formula	space group	system	theory	remark	result	experimental value
Ga2AlSb2As	C2221	-	HSE06@PBE	-	theoretical band gap E_g 1.01 eV	-
BaBi2	Fd-3m	-	BEEF-vdW	-	atomic volume 38.0 Å³ per atom	-
FePt	Pmma	-	LDA	-	magnetic moment 0.00 μB/atom	FePt (L1_0, P4/mmm): saturation moment per atom = 1.7 μB (approximate value, magnetometry)
Ti4PdPtNi2Si4	Pm	-	r²SCAN	-	atomic volume 15.5 Å³ per atom	-
Tl2MnF4	I4/mmm	-	PBEsol	doubtful: the cell is unstable against strain in DFT	elastic stiffness coefficient c11 81.14 GPa; elastic stiffness coefficient c12 33.58 GPa; elastic stiffness coefficient c13 37.99 GPa; elastic stiffness coefficient c33 79.94 GPa; elastic stiffness coefficient c44 -1.53 GPa	-
B5PAs2Sb2	Imm2	-	BLYP	-	atomic volume 16.2 Å³ per atom	-
Mo2WPd3AlGe2	Pm	-	r2SCAN+rVV10	-	DOS within ~0.2 eV of E_F 0.713 states/eV per atom	-
CaCr2S4	P2/m	up-up-down magnetic order	PBEsol	-	mean nearest-neighbour distance 2.427 Å	-
Hf2AlO5	Cmcm	-	PBEsol	doubtful: two programs disagree under PBEsol	formation energy per atom -3.13 eV per atom	-
Ta4C5	I4/m	-	SOGGA	-	theoretical band gap E_g 0.00 eV	-
Ag3YGa2Se6	I-4	-	HSE06	-	theoretical band gap E_g 1.84 eV	-
Ta3Mo5	Imm2	-	PBEsol	-	θ_D from elastic constants 379.0 K	-
Y2Ni3AlGe4	P-4m2	-	MACE-MPA-0 (machine-learned potential)	without LO-TO splitting	highest optical phonon frequency at Γ 312 cm-1	-
CH7N7O4	Pc	at 1.5 GPa	LDA	-	atomic volume 7.9 Å³ per atom	CH7N7O4 (Pc) at ambient pressure: volume = 9.59 Å³/atom (293 K, diffraction)
C10H12N2O8S2	P-1	(001) biaxial strain, ε = -2%	PET-OMat-S+D3(BJ) (machine-learned potential)	-	strain energy E_s 0.411 meV atom⁻¹; mean in-plane normal stress in the tension-positive convention -0.284 GPa	-
Ba2TiSnS6	P4mm	-	r²SCAN	-	formation energy per atom -1.52 eV per atom	-
Sr2ZnWO6	Fm-3m	-	r2SCAN+rVV10	doubtful	hole effective mass m_h* harmonically averaged over directions 0.683 m_0	-
Rh4Co5Ni	P-6m2	uniaxially strained by +3% along [11-20]	PBEsol	-	DOS within ~0.2 eV of E_F 1.311 states/eV per atom; spin polarization near E_F -10.84 %; largest atomic spin magnetic moment 1.744 Bohr magnetons; strain energy E_s 9.960 meV atom⁻¹; axial stress under uniaxial loading (tensile positive) 8.574 GPa	-
SrNbNO2	Ima2	-	WC	-	atomic volume 13.2 Å³ per atom	-
hexagonal diamond Si	P63/mmc	-	PBEsol	-	50th-percentile optical transition energy 3.712 eV; energy relative to the P43212 phase -114.9 meV atom⁻¹	-
MnCl3	R-3	-	HSEsol	-	largest atomic spin magnetic moment 3.898 Bohr magnetons	-
CH3Br	Cmc21	-	GLLB-SC	-	effective mass of electrons 0.94 m_0	-
Ge2Sb4SeTe7	Pm	+2.25% [010]/[001] shear strain	r2SCAN+rVV10	-	strain energy E_s 0.833 meV atom⁻¹; shear stress σ_s 0.376 GPa	-
PdPtGe	P63mc	(0001) biaxial strain, ε = +2.4%	LDA	-	atomic volume 15.3 Å³ per atom	-
Mn2CuSi	F-43m	-	PBEsol+DMFT	-	maximum PM-phase persistent d-shell moment 2.420 Bohr magnetons; largest instantaneous d-shell magnetic moment 2.900 Bohr magnetons	-
Ir2Ta	Pnma	-	r²SCAN	-	bulk modulus K 319 GPa	-
AuH4WNTe4	I-4	-	LDA	-	effective mass of electrons 0.75 m_0	-
Bi3SbSe2Te4	Pm	-1% biaxial strain in the (010) plane	r2SCAN+D3(BJ)	-	strain energy E_s 1.363 meV atom⁻¹; mean in-plane normal stress in the tension-positive convention -0.663 GPa	-
Sr3MoO6	C2/m	at 10 GPa	HSE06	-	theoretical band gap E_g 3.75 eV	-
TiPtS2Se2	P-3m1	-	rev-vdW-DF2	-	formation energy per atom -0.85 eV per atom	-
MnPdNi	C2/m	at 7.5 GPa	PBEsol	-	DOS within ~0.2 eV of E_F 1.041 states/eV per atom; spin polarization near E_F 13.84 %; largest atomic spin magnetic moment 3.370 Bohr magnetons	-
NiHf	Pm-3m	at the lattice parameters of NiTi	MACE-MPA-0 (machine-learned potential)	-	polycrystalline longitudinal sound velocity 4.812 km/s; transverse acoustic velocity v_T in polycrystalline form 1.899 km/s; θ_D from elastic constants 267.6 K	-